DFT results

SnBeCu2Se4 (#82) by r2SCAN meta-GGA => calculated lowest direct bandgap 0.48 eV, calculated Eg (with SOC) 0.45 eV
CrAlZnO4 (#74), T = 600 K by r2SCAN+U => lattice thermal conductivity along the a axis 14 W m⁻¹ K⁻¹, b-direction phonon thermal conductivity kph 15 W m⁻¹ K⁻¹, κL,c 15 W m⁻¹ K⁻¹
VCu3TeS3 (#160), n-type carriers by r2SCAN + spin-orbit coupling (remark: The undoped crystal's own electrons and holes change the coefficient by 10 μV/K or more up to 10¹⁸ per cm³ at 600 K and up to 10¹⁹ at 900 K, and the second set's often at heavier doping and lower temperature too. Those values, of which some even have their sign reversed, hang on the gap, and on giving electrons and holes the same relaxation time. r2SCAN usually makes a gap too narrow. HSE06 gives these bands a gap of 1.56 eV) => largest ratio of power factor to scattering time at 300 K 15 ×10¹⁰ W/(m K² s), largest ratio of power factor to scattering time at 600 K 25 ×10¹⁰ W/(m K² s), largest ratio of power factor to scattering time at 900 K 30 ×10¹⁰ W/(m K² s)
BaAlBO3F2 (#190), n-type carriers by HSE06 + spin-orbit coupling => Seebeck coefficient at 600 K and a carrier concentration of 1e+18 cm⁻³ -480 μV K⁻¹, Seebeck coefficient at 600 K and a carrier concentration of 1e+19 cm⁻³ -284 μV K⁻¹, Seebeck coefficient at 600 K and a carrier concentration of 1e+20 cm⁻³ -114 μV K⁻¹
ScSbS3 (#11), n-type carriers by HSE06 + spin-orbit coupling => largest ratio of power factor to scattering time at 300 K 6.7 ×10¹⁰ W/(m K² s), largest ratio of power factor to scattering time at 600 K 15 ×10¹⁰ W/(m K² s), largest ratio of power factor to scattering time at 900 K 22 ×10¹⁰ W/(m K² s)
cubic HgTe (#216) by r2SCAN + spin-orbit coupling (remark: The undoped crystal's own electrons and holes change the coefficient by 10 μV/K or more up to 10¹⁹ per cm³ at 300 K, up to 10¹⁹ at 600 K and up to 10²⁰ at 900 K, and the second set's often at heavier doping and lower temperature too. Those values, of which some even have their sign reversed, hang on the gap, and on giving electrons and holes the same relaxation time. r2SCAN can close a real gap. HSE06 gives these bands no gap) => intrinsic carrier density at 300 K 2.4e+18 cm^-3, intrinsic carrier density at 600 K 7.3e+18 cm^-3, intrinsic carrier density at 900 K 1.5e+19 cm^-3
AlGa3Ca (#107), inner-shell 2p electrons of Ca atoms, reference: calcium, in space group 225 by r2SCAN meta-GGA => binding energy relative to the Fermi level 346.19 eV, core-level binding energy shift -0.01 eV, initial-state contribution to the core-level shift -0.23 eV, BE shift due to core-hole screening 0.22 eV
ZnRb2GeSe4 (#121) by r2SCAN+rVV10 => F_vib including zero-point energy at 50 K 23 meV per atom, F_vib including zero-point energy at 100 K 17 meV per atom, F_vib including zero-point energy at 200 K -9 meV per atom, F_vib including zero-point energy at 298 K -46 meV per atom, F_vib including zero-point energy at 600 K -203 meV per atom, F_vib including zero-point energy at 1000 K -471 meV per atom
TaScLa2O7 (#74) by r2SCAN meta-GGA => F_vib including zero-point energy at 50 K 59 meV per atom, F_vib including zero-point energy at 100 K 57 meV per atom, F_vib including zero-point energy at 200 K 46 meV per atom, F_vib including zero-point energy at 298 K 27 meV per atom, F_vib including zero-point energy at 600 K -69 meV per atom, F_vib including zero-point energy at 1000 K -252 meV per atom
melilite-type Be2La2GeO7, n-type carriers by r2SCAN + spin-orbit coupling => Seebeck coefficient at 300 K and a carrier concentration of 1e+18 cm⁻³ -420 μV K⁻¹, Seebeck coefficient at 300 K and a carrier concentration of 1e+19 cm⁻³ -228 μV K⁻¹, Seebeck coefficient at 300 K and a carrier concentration of 1e+20 cm⁻³ -78 μV K⁻¹, Seebeck coefficient at 300 K and a carrier concentration of 1e+21 cm⁻³ -5 μV K⁻¹
B6P (#166) by HSE06 hybrid DFT => optical permittivity ε_opt 6.99, index of refraction (n) 2.64, double refraction 0.001, sub-bandgap reflectance 0.204, optical polarizability 9.71 Å³ per formula unit [experimental value: refractive index = 2.8 (at 589 nm, in the basal plane, 300 K)]
CrLiSi2O6 pyroxene (#15) by r2SCAN+U => atomic volume 10.2 A^3/atom [experimental value: volume = 10.15 Å³/atom (335 K, diffraction)]